Computed values

According to optB88-vdW, α-BaZn2As2 [No. 62] has a volume of 23.6 Å³/atom. As measured, BaZn2As2 (Pnma) has a volume of 23.19 Å³/atom (diffraction).
At the AM05 level, L12 uranium trialuminide (remark: in its own antiferromagnetic order) shows a net magnetic moment of 0.00 μB/atom.
According to DFT-r2SCAN, Tl2TeBr6 [P4/mnc] has a volume of 33.9 Å³/atom. When Tl2TeBr6 (P4/mnc) is measured, the volume is 33.10 Å³/atom (diffraction).
According to PBE0, ferroelectric tin thiohypodiphosphate (structure relaxed at the r²SCAN level) (remark: it relaxed far from the starting structure) has a theoretical band gap of 3.48 eV.
According to rev-vdW-DF2, vacancy-ordered double perovskite cesium tellurium bromide has a volume of 36.0 Å³/atom. Experimentally, it has a volume of 35.71 Å³/atom (diffraction).
At the optB86b-vdW level, AuCu3-type LuPd3 shows a volume of 16.6 Å³/atom. Experimentally, it has a volume of 16.35 Å³/atom (diffraction).
At the revPBE+D3 level, D03 triiron aluminide shows a formation energy of -0.22 eV/atom. Experimentally, it has a formation enthalpy of -78 kJ/mol (assessed experimental data).
According to G0W0@r²SCAN, mercuric chloride [No. 62] (geometry: r2SCAN-rVV10) has a theoretical least direct gap of 5.17 eV. Measurements on it find a band gap of 4.4 eV.
At the PBE+D3 level, K2Sn2S5 [No. 15] shows a volume of 26.1 Å³/atom.
According to vdW-DF2, zinc-blende BP [F-43m] has a theoretical least direct gap of 3.57 eV. In experiments on BP (F-43m), the smallest direct gap is 4.25 eV (film, photo- and electroreflectance).
At the DFT-r2SCAN level, zinc-blende copper(I) fluoride shows a formation energy of -0.92 eV/atom.
At the BLYP level, B1 sodium iodide shows a longitudinal speed of sound of 2.60 km/s, a transverse speed of sound of 1.47 km/s and a Debye temperature of 146 K. In the lab, it shows a longitudinal speed of sound of 2.72 km/s (298 K), a transverse speed of sound of 1.518 km/s (NaCl structure, polycrystal, derived from elastic constants and density, VRH average) and a Debye temperature of 164 K (rocksalt, calorimetric, low-temperature limit).
According to MS2, rhodium triarsenide [No. 204] has a bulk modulus of 131 GPa. Measurements on it find a bulk modulus of 130 GPa (skutterudite).
According to PBE0, scheelite-type lead tungstate [No. 88] (remark: of the electrons alone, at long wavelengths) has a refractive index of 2.06 and a birefringence of 0.0513. In the lab, it shows a refractive index of 2.3 (single crystal) and a size of the birefringence of 0.08 (stolzite, at 589 nm).
According to evGW0, Zn3As2 [P42/nmc] (on the r2SCAN structure) has a theoretical least direct gap of 0.63 eV. In the lab, Zn3As2 (I41/acd) shows a band gap of 1.0 eV.
At the PBE0 level, 3C-SiC [F-43m] shows an electronic permittivity of 6.27. When it is measured, the electronic permittivity is 6.52 (3C).
According to HSE06, corrected for spin-orbit coupling, tetragonal Na3SbS4 [P-421c] has a formation energy of -0.86 eV/atom.
According to DFT-PBEsol, orthorhombic platinum silicide [No. 62] has a formation energy of -0.74 eV/atom. Experimentally, it has a formation enthalpy of -120 kJ/mol (298.15 K).
According to DFT-PBEsol, NaB3O5 [P21/c] has a lattice constant a of 9.019 Å, a lattice constant b of 11.082 Å, a lattice constant c of 12.122 Å and a cell angle β of 90.56 degrees.
At the r²SCAN+D4 level, hexagonal pentatitanium trisilicide shows a lattice constant a of 7.430 Å and a lattice constant c of 5.095 Å. In the lab, Ti5Si3 (P63/mcm) shows a = 7.47, c = 5.16 Å (D8_8, Mn5Si3 type).
At the PET-OMATPES (a learned potential that was trained on r²SCAN), at its own relaxed structure and not DFT's level, oldhamite (calcium sulfide) shows a formation energy of -2.44 eV/atom. As measured, it has a formation enthalpy of -480 kJ/mol (298 K).
According to r²SCAN+D4, with HSE06's ε∞, rock-salt nickel oxide has a static dielectric constant of 12.2. In the lab, NiO (Fm-3m) shows a static permittivity of 11.8 (at 1 MHz, capacitance).
According to r²SCANh, Sc2Al [No. 194] has a spin moment of Sc of 0.33 μB.
At the vdW-DF3-opt2 level, cubic strontium chloride shows an isotropic shear modulus of 14.9 GPa, an isotropic Young's modulus of 39.7 GPa, an isotropic Poisson's ratio of 0.330, an elastic constant C11 of 74.8 GPa, an elastic constant C12 of 20.9 GPa and an elastic constant C13 of 20.9 GPa. Measurements on it find a shear modulus of 14.41 GPa (fluorite, single crystal, 298 K, isotropic Hill average from single-crystal elastic constants, Brillouin scattering), a Poisson's ratio of 0.328 (fluorite, 300 K, Hill average from single-crystal constants, resonance), a C11 of 68 GPa (fluorite, single crystal, 300 K, ultrasonic) and a C12 of 16.4 GPa.
According to revPBE+D3, CsCeCdSe3 [Cmcm] has a net magnetic moment of 0.17 μB/atom.
According to MACE-MPA-0 (a learned potential that was trained on PBE), at its own relaxed structure and not DFT's, orpiment (arsenic trisulfide) has a formation energy of -0.13 eV/atom. In experiments on it, the formation enthalpy is -0.19 eV per atom (with the value derived for the crystal, at 298 K, by fluorine combustion calorimetry).
At the r²SCAN+D4 level, KSi2P3 [No. 15] shows a theoretical band gap of 1.23 eV.
According to DFT-r2SCAN, beta-HfB2O5 has an elastic constant C44 of 160 GPa and an elastic constant C66 of 137 GPa.
According to RPBE, LaFe4Sb12 [No. 204] has a formation energy of -0.18 eV/atom.
According to PBEsol-1/2, manganese phosphorus triselenide [No. 148] (geometry: r2SCAN-rVV10) has a theoretical least direct gap of 1.69 eV. In experiments on MnPSe3 (R-3), the band gap is 2.29 eV (295 K, optical transmission).
At the revPBE level, fcc silver shows a volume of 18.4 Å³/atom. When it is measured, the volume is 17.05 Å³/atom (293 K, diffraction).
At the HSE06+D3 level, hübnerite (manganese tungstate) (remark: D3 may have made this false; of the electrons alone, at long wavelengths) shows a refractive index of 2.18 and a birefringence of 0.141. In the lab, MnWO4 (P2/c) shows a refractive index of 2.22 (huebnerite, at 589 nm) and a size of the birefringence of 0.13 (hübnerite, single crystal, at 589 nm).